BaMn2Sb2 (I4/mmm) by revPBE => spin moment at the Mn site 3.83 μB [expt.: ordered moment = 3.83 μB (for Mn, at 6 K, by neutron diffraction, on a single crystal)]
orthorhombic SmAlO3 (Pnma) by revTPSS => rigidity modulus μ of the isotropic aggregate 118 GPa, tensile modulus (isotropic) 293 GPa, isotropic Poisson ratio ν 0.243, elastic modulus C11 312 GPa, elastic modulus C12 94.1 GPa, elastic modulus C13 111 GPa [expt.: shear modulus = 123 GPa (perovskite, isotropic aggregate)]